DFT results

MS0 gives P substituting for S (next to 1 Cr and 2 In) in a sheet of InCrS3 (1 in 12) a total spin magnetic moment of the cell of 11 Bohr magnetons and a maximum site-projected spin moment of 2.926 Bohr magnetons.

HSE06 hybrid DFT predicts that the (11-20) face of BaCa2Br6 (space group P-31m) (14.7 Å film) has an IP of 7.78 eV.

HSE06 hybrid DFT gives the (11-20) face of ilmenite-type CaSnO3 (5.5 Å film) an IP of 6.99 eV. Experiment gives CaSnO3 (Pnma) an ionisation energy of 8.207 eV (film, 17 nm, in situ UPS).

GGA-PBEsol predicts that the (110) face of V3Ir (space group Fm-3m) (4.2 Å film) has a surface energy per unit area of 2.89 J/m2.

r²SCAN+SOC predicts that the (110) face of Hf2VC3 (space group I4/mmm) (9.0 Å film) has an electronic density of states near the Fermi level (within about 0.2 eV) of 0.281 states/eV per atom.

GGA-PBEsol predicts that the (110) surface of NbW3 (space group Fm-3m) (9.0 Å film) has an electronic density of states near the Fermi level (within about 0.2 eV) of 0.698 states/eV per atom.

r2SCAN meta-GGA predicts that Hg3STe2 (space group Imm2) has an a-axis lattice constant of 4.508 angstrom, a b lattice parameter of 13.54 angstrom, a c of 6.309 angstrom, a mass per unit volume of 7.667 g/cm³, a mean nearest-neighbour (NN) spacing of 2.662 angstrom and a minimum nearest-neighbour distance of 2.560 angstrom.

HSE06 hybrid DFT predicts that the (10-10) face of Hf3PdNi2Al3 (space group P-62m) (18.0 Å film) has a theoretical bandgap of 0.00 eV.

HSE06 hybrid DFT gives RbSc2F7 (space group Cmmm) a theoretical bandgap of 8.26 eV.

DFT-LDA predicts that the point defect Ge_Ga in CrCo2Ga Heusler alloy (1 in 8) (remark: doubtful: it includes the strain energy of another functional's geometry) has a ΔE_sub of -0.04 eV.

DFT-LDA predicts that Rb2HfF6 (space group P-3m1) (remark: doubtful: it includes the strain energy of another functional's geometry) has a ΔE_f of -3.80 eV/atom.

HSE06 hybrid DFT predicts that the point defect Al_Zn (site 4 of 6) in MgZn3S2Se2 (space group P3m1) (1 in 18) (remark: doubtful: it includes the strain energy of another functional's geometry) has a ΔE_sub of 1.37 eV.

PET-MAD-S 1.6 (machine-learned potential) predicts that BaCdOPo (space group P6_3mc) has a softest optical mode frequency at q = 0 (negative if unstable) of 33.21 cm-1.

r2SCAN meta-GGA predicts that NbNi (space group P4/mmm) has an electronic density of states near the Fermi level (within about 0.2 eV) of 0.885 states/eV per atom and a mean carrier speed at the Fermi energy of 4.547 10⁵ m/s.

HSE06 hybrid DFT predicts that the (11-20) surface of Hf4GaAsN2 (space group P-6m2) (4.9 Å film) has a theoretical bandgap of 0.00 eV.

DFT-LDA gives MoCo2Al (space group P4/mmm) an electronic density of states near the Fermi level (within about 0.2 eV) of 0.530 states/eV per atom and a mean carrier speed at the Fermi energy of 3.598 10⁵ m/s.

r2SCAN meta-GGA predicts that the point defect Ta_Zr in Mg2ScZrAu2Ag2 (space group P-4m2) (1 in 4) has an electronic density of states near the Fermi level (within about 0.4 eV) of 0.494 states/eV per atom.

HSE06 hybrid DFT predicts that Br substituting for S (site 5 of 5) in Pb2Sn2HgS5 (space group Cm) (1 in 15) has a theoretical max. energy gap near E_F of 1.109 eV and a theoretical energy gap between occupied and unoccupied states of 0.000 eV.

v2-sregTM gives Ta3B4 (space group Immm) an electronic density of states near the Fermi level (within about 0.4 eV) of 0.271 states/eV per atom.

PBEsol+DMFT gives the (100) face of Ni5Ge (space group Cmmm) (5.3 Å film) a maximum dynamically screened moment of a d shell in the paramagnetic state of 0.543 Bohr magnetons, a largest instantaneous d-shell magnetic moment of 1.030 Bohr magnetons and a mass enhancement m*/m of 2.496.

mBEEF predicts that the (001) face of Ag3Al (space group C2/c) (9.4 Å film) has an electron work function of 4.63 eV.

AM05 gives the point defect Mn_Cr in Ti2Cr2AlC3 MAX phase (25% Mn) an electronic density of states near the Fermi level (within about 0.4 eV) of 0.525 states/eV per atom, a spin polarization P close to the Fermi level of 4.70 %, a total spin magnetic moment of the cell of 4.672 Bohr magnetons and a maximum site-projected spin moment of 1.833 Bohr magnetons.

optB86b-vdW predicts that the point defect Ca_Mg in MgYSn2 (space group P4/mmm) (1 in 8) has an electronic density of states near the Fermi level (within about 0.4 eV) of 0.503 states/eV per atom.

GGA-PBEsol gives the point defect V_Mn⁰ (next to 1 Cr and 6 Te) in Mn2TiCrTe6 (space group R3) (30-atom cell, from the pure elements) a defect formation enthalpy ΔH_f of 0.17 eV.

HISS gives the (100) surface of CdHg2Se2Te (space group Cmc21) (13.2 Å film) an EA of 4.39 eV.

HSE06 hybrid DFT predicts that the point defect Pd_Ni (6-fold site) in La7Ni16 (space group Fmm2) (1 in 32) has a ΔE_sub of -0.96 eV.

optB88-vdW gives InPd2SnBi (space group C2/m) an electronic density of states near the Fermi level (within about 0.4 eV) of 0.449 states/eV per atom.

rVV10 gives a sheet of Zr3S2Se3Te (space group Cm) (1 layer) a ΔE_f of -1.26 eV/atom.

r2SCAN meta-GGA predicts that the (110) face of RuIr4Co3 (space group P4/mmm) (9.3 Å film) (remark: doubtful) has an electronic density of states near the Fermi level (within about 0.2 eV) of 0.973 states/eV per atom, a spin polarization P close to the Fermi level of -24.04 % and a maximum site-projected spin moment of 2.208 Bohr magnetons.

GGA-PBEsol gives the (001) surface of Ba3Ag2Zn4 (space group C2/m) (8.9 Å film) a surface energy per unit area of 0.54 J/m2.

optPBE-vdW gives a neutral Zn vacancy in CaAg8Zn4 (space group C2/m) (26-atom cell) an electronic density of states near the Fermi level (within about 0.4 eV) of 0.328 states/eV per atom.

GGA-PBEsol predicts that the (010) face of TbH2O2Cl (space group P2_1/m) (5.4 Å film) (remark: not the ground state) has a theoretical bandgap of 0.16 eV.